B1 PbSe, 6 GPa; GGA-PBEsol; G_H: 35.62 GPa; Hill-averaged Young's modulus: 93.01 GPa; stiffness matrix element C11: 206.3 GPa; stiffness matrix element C12: 16.45 GPa; stiffness matrix element C44: 15.84 GPa; Hill-averaged Poisson ratio: 0.306; vs measured: PbSe (Fm-3m) at ambient pressure: shear modulus = 25.4 GPa, Poisson's ratio = 0.29 (300 K, from measured sound speeds, ultrasonic pulse-echo); PbSe (clausthalite, Fm-3m) at ambient pressure: Young's modulus = 66.9 GPa; PbSe (rock salt, Fm-3m) at ambient pressure: C11 = 123.7 GPa (298 K), C12 = 19.7 GPa (77.4 K), C44 = 15.9 GPa (298 K)
L10 PdHg; SevenNet-0 (machine-learned potential); G_H: 19.15 GPa; Hill-averaged Young's modulus: 54.31 GPa; stiffness matrix element C11: 127.2 GPa; stiffness matrix element C12: 95.08 GPa; stiffness matrix element C13: 105.0 GPa; stiffness matrix element C33: 131.9 GPa
half-Heusler HfNiSn; GGA-PBEsol; G_H: 84.44 GPa; Hill-averaged Young's modulus: 211.1 GPa; stiffness matrix element C11: 265.1 GPa; stiffness matrix element C12: 78.45 GPa; stiffness matrix element C44: 78.99 GPa; Hill-averaged Poisson ratio: 0.250; vs measured: shear modulus = 65.9 GPa (half-Heusler, isotropic polycrystal, printed as c44, RUS), Young's modulus = 161.1 GPa (half-Heusler, polycrystal, RUS), Poisson's ratio = 0.223 (half-Heusler, polycrystal, RUS)
Rh (Fm-3m); PET-OMAD-S (machine-learned potential); G_H: 177.8 GPa; Hill-averaged Young's modulus: 438.9 GPa; stiffness matrix element C11: 472.7 GPa; stiffness matrix element C12: 176.0 GPa; stiffness matrix element C44: 200.7 GPa; Hill-averaged Poisson ratio: 0.234; vs measured: shear modulus = 150 GPa (298 K), Young's modulus = 378 GPa (fcc, 293 K, dynamic), C11 = 413 GPa (fcc, 300 K), C12 = 194 GPa (single crystal), C44 = 184 GPa (single crystal), Poisson's ratio = 0.26 (fcc, 298 K, annealed)
AlB2-type ScB₂ (P6/mmm), 10 GPa; PET-OMAD-S (machine-learned potential); G_H: 205.3 GPa; Hill-averaged Young's modulus: 464.4 GPa; stiffness matrix element C11: 528.5 GPa; stiffness matrix element C12: 66.16 GPa; stiffness matrix element C13: 82.84 GPa; stiffness matrix element C33: 384.7 GPa; vs measured: ScB2 (P6/mmm) at ambient pressure: Young's modulus = 480 GPa (experiment quoted from Levchenko et al.)
zinc-blende ZnS, 2.5 GPa; GGA-PBEsol; G_H: 34.68 GPa; Hill-averaged Young's modulus: 92.26 GPa; stiffness matrix element C11: 117.9 GPa; stiffness matrix element C12: 76.84 GPa; stiffness matrix element C44: 49.28 GPa; vs measured: ZnS (F-43m): Young's modulus = 74 GPa (polycrystal, CVD, treated at high temperature and pressure); ZnS (cubic, F-43m) at ambient pressure: C11 = 104 GPa (single crystal), C12 = 65 GPa (single crystal); ZnS (zincblende, F-43m) at ambient pressure: C44 = 45.58 GPa; ZnS (β, F-43m) at ambient pressure: shear modulus = 31.8 GPa (polycrystal)
ZrGeC₂ (P3m1); PET-OMAD-S (machine-learned potential); G_H: 48.66 GPa; Hill-averaged Young's modulus: 131.6 GPa; stiffness matrix element C11: 249.5 GPa; stiffness matrix element C12: 91.33 GPa; stiffness matrix element C13: 107.4 GPa; stiffness matrix element C33: 219.9 GPa
InAl₂PAs₂ (I-4m2); PET-OMAD-S (machine-learned potential); G_H: 31.56 GPa; Hill-averaged Young's modulus: 81.90 GPa; stiffness matrix element C11: 118.2 GPa; stiffness matrix element C12: 32.72 GPa; stiffness matrix element C13: 52.98 GPa; stiffness matrix element C33: 93.14 GPa
zinc-blende BP; PET-OMAD-S (machine-learned potential); G_H: 133.6 GPa; Hill-averaged Young's modulus: 313.4 GPa; stiffness matrix element C11: 300.2 GPa; stiffness matrix element C12: 89.26 GPa; stiffness matrix element C44: 156.6 GPa; largest normal-mode wavenumber at the simulation cell's Brillouin-zone center: 791.9 cm^-1; vs measured: shear modulus = 136 GPa, Young's modulus = 324 GPa, C11 = 315 GPa (zincblende), C12 = 83 GPa (single crystal, picosecond interferometry at room temperature), C44 = 160 GPa (293 K)
CaAlSiH (P3m1); GGA-PBEsol; G_H: 40.89 GPa; Hill-averaged Young's modulus: 98.80 GPa; stiffness matrix element C11: 157.2 GPa; stiffness matrix element C12: 52.31 GPa; stiffness matrix element C13: 28.18 GPa; stiffness matrix element C33: 54.44 GPa
TiW₂CN₂ (P-6m2); SevenNet-0 (machine-learned potential); G_H: 79.85 GPa; Hill-averaged Young's modulus: 223.2 GPa; stiffness matrix element C11: 444.7 GPa; stiffness matrix element C12: 301.7 GPa; stiffness matrix element C13: 280.4 GPa; stiffness matrix element C33: 713.5 GPa
cadmium thiogallate (CdGa₂S₄), 3 GPa; PET-OMAD-S (machine-learned potential); G_H: 23.66 GPa; Hill-averaged Young's modulus: 61.71 GPa; stiffness matrix element C11: 71.42 GPa; stiffness matrix element C12: 36.19 GPa; stiffness matrix element C13: 46.83 GPa; stiffness matrix element C33: 71.06 GPa
ScAl₂GaN₄ (R-3m); PET-OMat-S (machine-learned potential); G_H: 147.2 GPa; Hill-averaged Young's modulus: 360.7 GPa; stiffness matrix element C11: 454.8 GPa; stiffness matrix element C12: 121.7 GPa; stiffness matrix element C13: 79.04 GPa; stiffness matrix element C33: 502.5 GPa
Sc₄Se₃S (Pm-3m); PET-OMAD-S (machine-learned potential); G_H: 44.65 GPa; Hill-averaged Young's modulus: 115.4 GPa; largest normal-mode wavenumber at the simulation cell's Brillouin-zone center: 268.1 cm^-1; ΔE_mix vs. Fm-3m ScS and Fm-3m ScSe: 19.15 meV/atom; Hill-averaged Poisson ratio: 0.292; isotropic aggregate V_P: 5.576 km/s
zinc-blende GeC (F-43m); LDA; G_H: 158.3 GPa; Hill-averaged Young's modulus: 373.7 GPa; largest normal-mode wavenumber at the simulation cell's Brillouin-zone center: 764.3 cm^-1; Hill-averaged Poisson ratio: 0.181; isotropic aggregate V_P: 8.193 km/s; transverse elastic wave velocity in the polycrystal: 5.115 km/s
rock-salt MgTe; PET-OMAD-S (machine-learned potential); G_H: 30.86 GPa; Hill-averaged Young's modulus: 77.43 GPa; stiffness matrix element C11: 104.2 GPa; stiffness matrix element C12: 26.79 GPa; stiffness matrix element C44: 26.52 GPa; Hill-averaged Poisson ratio: 0.255
Nb₃W (Fm-3m); PET-OMAD-S (machine-learned potential); G_H: 34.47 GPa; Hill-averaged Young's modulus: 97.08 GPa; largest normal-mode wavenumber at the simulation cell's Brillouin-zone center: 230.0 cm^-1; mixing enthalpy (reference states: Nb and W, both in space group Im-3m): -10.14 meV/atom; Hill-averaged Poisson ratio: 0.408; isotropic aggregate V_P: 4.438 km/s
Al4PAs3 (R3m); PET-OMat-S (machine-learned potential); G_H: 40.92 GPa; Hill-averaged Young's modulus: 103.0 GPa; stiffness matrix element C11: 132.4 GPa; stiffness matrix element C12: 44.16 GPa; stiffness matrix element C13: 35.48 GPa; stiffness matrix element C33: 142.8 GPa
Pb₂SnS₂Se (P-3m1); rev-vdW-DF2; G_H: 29.35 GPa; Hill-averaged Young's modulus: 73.81 GPa; stiffness matrix element C11: 87.61 GPa; stiffness matrix element C12: 26.10 GPa; stiffness matrix element C13: 38.35 GPa; stiffness matrix element C33: 75.12 GPa
CdO (Fm-3m); GGA-PBEsol; G_H: 49.10 GPa; Hill-averaged Young's modulus: 132.5 GPa; stiffness matrix element C11: 218.2 GPa; stiffness matrix element C12: 110.4 GPa; stiffness matrix element C44: 46.14 GPa; Hill-averaged Poisson ratio: 0.349
zircon-type ScPO₄ (I4₁/amd); GGA-PBEsol; G_H: 84.94 GPa; Hill-averaged Young's modulus: 217.9 GPa; stiffness matrix element C11: 291.5 GPa; stiffness matrix element C12: 44.29 GPa; stiffness matrix element C13: 120.1 GPa
Na₂HF (P4/mmm); GGA-PBE; G_H: 23.61 GPa; Hill-averaged Young's modulus: 57.21 GPa; largest normal-mode wavenumber at the simulation cell's Brillouin-zone center: 817.0 cm^-1; Hill-averaged Poisson ratio: 0.211; isotropic aggregate V_P: 5.650 km/s; transverse elastic wave velocity in the polycrystal: 3.418 km/s
wurtzite AlP; PET-OMAD-S (machine-learned potential); G_H: 40.24 GPa; Hill-averaged Young's modulus: 103.8 GPa; stiffness matrix element C11: 140.9 GPa; stiffness matrix element C12: 60.20 GPa; stiffness matrix element C13: 44.19 GPa; stiffness matrix element C33: 161.5 GPa
A15 Zr₃Au; PET-OMAD-S (machine-learned potential); G_H: 60.49 GPa; Hill-averaged Young's modulus: 155.0 GPa; stiffness matrix element C11: 221.4 GPa; stiffness matrix element C12: 66.68 GPa; stiffness matrix element C44: 51.26 GPa; Hill-averaged Poisson ratio: 0.281
NbRu₃Al₂ (P-3m1); PET-OMAD-S (machine-learned potential); G_H: 111.3 GPa; Hill-averaged Young's modulus: 285.4 GPa; stiffness matrix element C11: 369.8 GPa; stiffness matrix element C12: 140.1 GPa; stiffness matrix element C13: 143.7 GPa; stiffness matrix element C33: 367.0 GPa
NaHF₂ (R-3m); GGA-PBEsol; G_H: 10.70 GPa; Hill-averaged Young's modulus: 29.12 GPa; stiffness matrix element C11: 45.00 GPa; stiffness matrix element C12: 18.70 GPa; stiffness matrix element C13: 28.51 GPa
antifluorite Rb₂Se; PET-OMAD-S (machine-learned potential); G_H: 4.79 GPa; Hill-averaged Young's modulus: 12.94 GPa; stiffness matrix element C11: 23.20 GPa; stiffness matrix element C12: 10.01 GPa; stiffness matrix element C44: 3.86 GPa; Hill-averaged Poisson ratio: 0.350
defect chalcopyrite ZnGa2Se4 (I-4); GGA-PBEsol; G_H: 26.29 GPa; Hill-averaged Young's modulus: 65.50 GPa; stiffness matrix element C11: 63.53 GPa; stiffness matrix element C12: 30.07 GPa; stiffness matrix element C13: 33.07 GPa
magnesite (MgCO₃) (R-3c); GGA-PBEsol; G_H: 67.17 GPa; Hill-averaged Young's modulus: 168.3 GPa; stiffness matrix element C11: 257.0 GPa; stiffness matrix element C12: 76.32 GPa; stiffness matrix element C13: 60.77 GPa; vs measured: shear modulus = 68 GPa (Voigt-Reuss-Hill average of ultrasonic constants), Young's modulus = 169.7 GPa (magnesite), C11 = 260.3 GPa (Brillouin spectroscopy), C12 = 76 GPa (Brillouin scattering), C13 = 58.8 GPa (magnesite)
In₂BP₃ (I-4m2); GGA-PBEsol; G_H: 40.12 GPa; Hill-averaged Young's modulus: 104.1 GPa; stiffness matrix element C11: 141.7 GPa; stiffness matrix element C12: 39.39 GPa; stiffness matrix element C13: 65.23 GPa
Ga₂AlAs₂Sb (I-4m2); GGA-PBEsol; G_H: 36.81 GPa; Hill-averaged Young's modulus: 92.47 GPa; stiffness matrix element C11: 120.4 GPa; stiffness matrix element C12: 24.37 GPa; stiffness matrix element C13: 46.05 GPa
MgZnO₂ (R3m); GGA-PBEsol; G_H: 41.97 GPa; Hill-averaged Young's modulus: 113.9 GPa; stiffness matrix element C11: 213.1 GPa; stiffness matrix element C12: 105.0 GPa; stiffness matrix element C13: 84.59 GPa